DFT results

Within optB88-vdW, Co3Fe (Pm-3m) is found to have a N(E) within ~0.2 eV of E_F of 1.082 states/eV per atom, a spin polarisation near the Fermi level of -64.52 % and a maximum local spin moment of 2.610 Bohr magnetons.

Mg2Sn3O5 (R3m) was studied in SevenNet-0+D3(BJ) (machine-learned potential) (remark: without LO-TO splitting), where its highest-frequency Γ mode without LO–TO splitting equals 529 cm⁻¹.

Within r²SCAN+D3(BJ), Mg4PbP2Sb2 (P4/mmm) is found to have a N(E) within ~0.2 eV of E_F of 0.583 states/eV per atom.

Within HSE06@PBE, an atomically thin sheet of ordered PbS0.5Se0.5 is found to have an ionisation energy of 4.5 eV.

GeSc2TeS3 (Imm2) (+3.6% (001) biaxial strain) was studied in LDA, where its mean atomic volume equals 22 Å^3/atom.

MnFeAs2O6 (Cm) (-0.5% biaxial strain in the (001) plane) was studied in GGA-PBE, where its mean atomic volume equals 13 Å^3/atom.

CaRh2O4 (Fd-3m) was studied in GGA-PBE, where its cell parameter a equals 8.977 Å, its volumetric mass density equals 5.690 g/cm³, its ⟨d_NN⟩ equals 2.109 Å, its min. Rh–1NN distance equals 2.087 Å and its maximum distance from Rh to its first-shell neighbors equals 2.087 Å.

GaB2N3 (Imm2) was studied in rSCAN, where its effective mass of electrons equals 0.42 m₀.

Within HSE06@PBE, WMo2S6 (Cm) (uniaxially strained by +1.5% along [010], zero transverse strain) is found to have a calculated band gap of 1.3 eV.

arsenic triselenide (As2Se3) (C2/m) was studied in r²SCAN+D3(BJ), where its mean first-shell distance at the Se site equals 2.718 Å.

CdI2-type hafnium diselenide (-1.5% (0001) biaxial strain) was studied in LDA, where its strain energy per atom equals 5.137 meV atom⁻¹ and its avg. in-plane stress (+ = tension) equals -2.359 GPa.

Within GGA-PBEsol, Ta3SbO10 (Pmm2) (-1.2% uniaxial deformation along [001]) is found to have a direction-averaged hole mass m_h (harmonic mean) of 1.897 m₀, a strain energy per atom of 1.869 meV atom⁻¹ and a uniaxial tensile stress (negative in compression) of -3.483 GPa.

Within HSE06@PBE, GeSi3C4 (P3m1) is found to have a calculated band gap of 2.9 eV.

An atomically thin sheet of NbSeTe was studied in WC, where its work function φ equals 5.1 eV.

Within GGA-PBE, ordered Mg0.5Zn0.5O (Pmmn) is found to have a mean atomic volume of 10 Å^3/atom.

Within r²SCAN, MgCdZn2S4 (P3m1) (P3m1 order with 40% unlike pairs) is found to have an energy relative to the P3m1 ordering with 20% unlike pairs of 2.955 meV atom⁻¹.

Within r²SCAN, lanthanum niobate (LaNbO4) (P-4m2) (remark: doubtful) is found to have a direction-averaged hole mass m_h (harmonic mean) of 5.944 m₀.

BaAgAs (P63/mmc) was studied in r²SCAN, where its volumetric mass density equals 6.363 g/cm³, its ⟨d_NN⟩ equals 2.946 Å, its cell parameter a equals 4.629 Å, its c equals 9.005 Å and its mean distance between the barium site and the 12 closest atoms equals 3.494 Å. In experiments on BaAgAs (P63/mmc), a = 4.607, c = 8.915 Å (powder XRD).

TiVGe2Si2 (F222) (sheared by +2.25% between the [001] and [100] axes) was studied in LDA, where its N(E) within ~0.2 eV of E_F equals 0.356 states/eV per atom.

Within PET-OMAD-S+D3(BJ) (machine-learned potential), InGa3Te4 (P3m1) is found to have a ΔE_f of -0.2 eV atom⁻¹.

WSO6 (P4212) was studied in GGA-PBEsol, where its direction-averaged hole mass m_h (harmonic mean) equals 0.720 m₀.

SbScSeTe2 (R3m) was studied in LDA, where its C44 equals 33.68 GPa and its ν_VRH equals 0.238.

Within rSCAN, SnSi11 (P3m1) is found to have a N(E) within ~0.4 eV of E_F of 0.057 states/eV per atom.

An atomically thin sheet of ordered GaSe0.5S0.5 was studied in GGA-PBEsol (remark: doubtful), where its ionisation energy equals 5.9 eV.

Within r²SCAN, Ba2TiRuO6 (P4/mmm) (at p = 6 GPa) is found to have a calculated band gap of 0.0 eV.

RbFe2Se3 (Cmcm) (constrained to the CsFe2Se3 lattice) was studied in HSEsol, where its maximum local spin moment equals 3.623 Bohr magnetons.

Fe3Co2Pd (P4/mmm) was studied in revPBE, where its net magnetization equals 2.1 μ_B/atom.

NiAs-type chromium antimonide (ferromagnetic (10-10) planes stacked antiferromagnetically) was studied in GGA-PBEsol, where its N(E) within ~0.4 eV of E_F equals 0.708 states/eV per atom and its maximum local spin moment equals 2.826 Bohr magnetons. In the lab, CrSb (hexagonal, P63/mmc) shows an ordered moment of 2.7 μB (for Cr, neutron diffraction).

Within LDA, ordered In0.5Sc0.5N (P3m1) (remark: without LO-TO splitting) is found to have a highest-frequency Γ mode without LO–TO splitting of 631 cm⁻¹.

Within PET-MAD-S 1.6+D3(BJ) (machine-learned potential), Al3PAsSb (Cm) is found to have a mean atomic volume of 24 Å^3/atom.

Within GGA-PBE, Cs2NaCoF6 (R-3m) (-0.5% (0001) biaxial strain) is found to have a calculated band gap of 0.0 eV.

4H-SiC (P63mc) (-0.8% uniaxial strain along [0001]) was studied in r²SCAN, where its calculated band gap equals 2.6 eV. Experimentally, unstrained SiC (4H, P63mc) has a band gap of 3.26 eV (300 K).